Computed values

At the SevenNet-0 (machine-learned potential) level, cubic AlMn2Nb in Fm-3m, No. 225 (biaxially strained by +1% in the (001) plane) shows an elastic strain energy of 2.662 meV/atom and a mean biaxial stress (tension positive) of 2.861 GPa.
According to rev-vdW-DF2, orthorhombic iron selenide (FeSe) in Cmme, No. 67 (biaxially strained by -1.2% in the (001) plane) has a DOS within ~0.4 eV of EF of 0.666 states/eV per atom, a maximum site-projected spin moment of 1.346 μB, an elastic strain energy of 2.242 meV/atom and a mean biaxial stress (tension positive) of -1.611 GPa.
At the PBE+D4 level, a freestanding sheet of gallium(II) sulfide (GaS) shows a heat of formation of -0.66 eV atom⁻¹.
According to MACE-MPA-0 (machine-learned potential), monoclinic CGeSi2 in Cm, No. 8 (-1% axial strain in the [010] direction) (remark: doubtful: it relaxed to a cell whose proportions differ from the given one's by over 8%) has an elastic strain energy of 0.468 meV/atom and a uniaxial normal stress (compression negative) of -1.013 GPa.
According to GFN1-xTB (tight binding), monoclinic S7TeW4 in Cm, No. 8 (-1.6% axial strain in the [100] direction) has a calculated Eg (direct) of 1.811 eV.
According to rVV10, trigonal ReSTe3V in P3m1, No. 156 (external pressure of 1 GPa) has a DOS within ~0.2 eV of EF of 0.995 states/eV per atom.
According to PBE, HfSi2C3 in P3m1 has a volumetric mass density of 6.090 g/cc, a ⟨dNN⟩ of 1.953 Å, an a-axis lattice constant of 3.242 Å, a lattice parameter c of 16.22 Å and a ⟨d⟩ from the Hf site to its 4 NNs of 2.115 Å.
According to rev-vdW-DF2, monoclinic CrHg2O4 in C2/c, No. 15 (lattice fixed to that of Hg2MoO4) (remark: doubtful) has an electron effective mass m* of 0.61 mₑ.
According to LAK, gray tin (tin) (remark: without LO-TO splitting) has a maximum zone-center phonon frequency (no LO-TO splitting) of 180 cm⁻¹. As measured, Sn (diamond cubic (alpha-Sn), Fd-3m) has a highest zone-centre phonon of 198 cm⁻¹ (film, 300 K, Raman spectroscopy).
At the MACE-MPA-0 (machine-learned potential) level, rhombohedral IrNb2NiSi2 in R-3m, No. 166 (remark: without LO-TO splitting) shows a maximum zone-center phonon frequency (no LO-TO splitting) of 243 cm⁻¹.
According to LDA, hexagonal Se4TaW in P-6m2, No. 187 (biaxially strained by +4.5% in the (0001) plane) has a DOS within ~0.2 eV of EF of 0.464 states/eV per atom.
According to PBEsol, monoclinic AlInN6Sc4 in Cm, No. 8 has an electron effective mass m* of 0.39 mₑ.
According to PBEsol, orthorhombic zinc silicon nitride has a calculated bandgap energy of 3.42 eV.
According to PBEsol, monoclinic MgO8W2Zn in P2, No. 3 has a calculated Eg (direct) of 3.131 eV.
At the r2SCAN level, orthorhombic C4MoTa2W in Amm2, No. 38 (biaxially strained by -1.5% in the (010) plane) (remark: doubtful) shows an elastic strain energy of 11.85 meV/atom.
At the PBE level, ScInAlN3 in Imm2 shows a hole effective mass (harmonic mean over directions) of 0.496 mₑ.
At the PBE level, tetragonal C2GeInMn6 in P4/mmm, No. 123 shows a mean atomic volume of 11.5 A^3/atom.
According to LDA, D022 GaMn3 in I4/mmm, No. 139 has a net magnetization of 0.23 μB per atom. In the lab, it shows a saturation moment per atom of 0.25 μB (tetragonal D0_22, approximate value).
According to PBEsol, β-magnesium arsenide (biaxially strained by -2% in the (10-10) plane) has a lowest ω_opt(Γ) (< 0 if imaginary) of 110.0 cm⁻¹.
At the PBEsol level, monoclinic BiGa2In2P3 in Cm, No. 8 shows a heat of formation of -0.13 eV atom⁻¹.
At the PBE level, tetragonal NbO6Pb2Zr in P4/mmm, No. 123 (biaxially strained by -3% in the (001) plane) shows a mean atomic volume of 13.6 A^3/atom.
According to PBE+D3(BJ), monoclinic P2Sb in P21/m, No. 11 has a mean atomic volume of 19.7 A^3/atom.
According to r2SCAN, orthorhombic As2Nb3P2Ta in Pmm2, No. 25 (+1.2% axial strain in the [001] direction) has a DOS within ~0.2 eV of EF of 0.152 states/eV per atom, an elastic strain energy of 1.304 meV/atom and a uniaxial normal stress (compression negative) of 2.254 GPa.
At the PBEsol level, tetragonal NbRe3 in P4/mmm, No. 123 shows a volumetric mass density of 17.75 g/cc, a ⟨dNN⟩ of 2.705 Å, an a-axis lattice constant of 4.424 Å, a lattice parameter c of 3.114 Å and a ⟨d⟩ from the Re site to its 8 NNs of 2.705 Å.
At the LDA level, trigonal NbSeTe in P3m1, No. 156 shows a DOS within ~0.4 eV of EF of 0.757 states/eV per atom.
At the PBEsol level, KLaHfNbO6 in F-43m shows a heat of formation of -3.00 eV atom⁻¹.
At the PBE level, a freestanding sheet of MoReSe4 (both in-plane lattice constants changed by +1%) shows a work function Φ of 4.29 eV.
According to PBE+D3(BJ), 3R-WS2 in R3m (-1.6% uniaxial strain along [11-20]) has an a-axis lattice constant of 3.152 Å, a lattice parameter c of 18.16 Å, a volumetric mass density of 7.981 g/cc, a ⟨dNN⟩ of 2.399 Å, a shortest W–X distance (X in the first shell) of 2.399 Å and a d_max from W to its first coordination shell of 2.412 Å. As measured, unstrained WS2 (3R, R3m) has a = 3.16, c = 18.45 Å and a density of 7.73 g/cm³.
According to SevenNet-l3i5 (machine-learned potential), BaSrHfSnO6 in P42/m has a heat of formation of -2.80 eV atom⁻¹.
According to PET-OMat-S (machine-learned potential), orthorhombic CuMgO2 in Amm2, No. 38 has a Debye temperature derived from elastic moduli of 518.7 K.
At the rev-vdW-DF2 level, rhombohedral BiClGeYb in R3m, No. 160 shows an electron effective mass m* of 0.23 mₑ.
According to r2SCAN, rhombohedral CuO2Zn in R3m, No. 160 has a heat of formation of -1.05 eV atom⁻¹.